Calculated properties

hybrid DFT (HSE06) run on monoclinic RhNiCu₅ [Cm] (remark: doubtful: it includes the strain energy of another functional's geometry) finished: E_f = 0.06 eV/atom
DFT (PBEsol) run on KAg2PS4 [I-42m] finished: theoretical direct band gap = 1.700 eV
DFT (r2SCAN) run on hexagonal PdPtGe [P6₃mc], -1.2% (0001) biaxial strain finished: density of electronic states g(E) within roughly 0.2 eV on either side of the Fermi level = 0.303 states/eV per atom, strain energy E_s = 2.732 meV/atom, ⟨σ_∥⟩ (tension positive) = -2.356 GPa
GFN1-xTB (tight binding) run on Cu4CdHgBr8 [Amm2] finished: volume per atom = 28.0 Å^3/atom
rigid-ion Morse (force field) run on monoclinic ZrO2 [P21/c], -1.5% uniaxial strain along [001] finished: volume per atom = 11.7 Å^3/atom [experimental value: unstrained ZrO2 (P21/c): volume = 11.70 Å³/atom (diffraction)]
MACE-MPA-0 (machine-learned potential) run on Li5PSe [P4/mmm] finished: elastic modulus C44 = 45.81 GPa, VRH Poisson's ratio = 0.203, polycrystalline P-wave velocity = 6.116 km s⁻¹, polycrystalline shear wave velocity = 3.732 km s⁻¹, Debye temperature Θ_D from the average sound velocity = 492.8 K
DFT (LDA) run on orthorhombic Al₂STe₂ [Imm2] finished: volume per atom = 27.3 Å^3/atom
PBEsol+SOC run on tetragonal NdAs₂O₄Cl [P4/mmm] finished: maximum site-projected spin moment = 2.673 μB, largest absolute orbital contribution to an atom's magnetic moment = 1.864 μB
HSE06+D3(BJ) run on orthorhombic C₅H₅NO₃ [Pnma], under 4 GPa finished: theoretical direct band gap = 4.722 eV
MACE-MPA-0 (machine-learned potential) run on In8N3As4Sb [P3m1] finished: lowest zone-center optical phonon frequency (negative if imaginary) = 17.87 cm-1
DFT (PBEsol) run on orthorhombic Ti₅VAg₈ [Cmmm], +2.4% (001) biaxial strain (remark: not the ground state) finished: magnetic moment = 0.15 μ_B/atom
rev-vdW-DF2 run on hexagonal FeCoSi [P6₃/mmc] finished: volume per atom = 10.9 Å^3/atom
BLYP run on NiAs-type niobium monosulfide, under 7.5 GPa finished: volume per atom = 16.0 Å^3/atom [experimental value: NbS (P63/mmc) at ambient pressure: volume = 15.42 Å³/atom (diffraction)]
AM05 run on rhombohedral RbLi₂InF₆ [R3̄] finished: theoretical direct band gap = 5.736 eV
r²SCAN+SOC run on monoclinic Cu₃Ag₃Sn₂Sb₂ [Pm] (remark: doubtful) finished: density of electronic states g(E) within roughly 0.2 eV on either side of the Fermi level = 0.386 states/eV per atom
B3PW91 run on monoclinic Y₂CuAgSe₄ [C2/m], 100% unlike-species pairs, C2/m ordering (remark: doubtful: it includes the strain energy of another functional's geometry) finished: energy relative to the Pm ordering = 3.524 meV/atom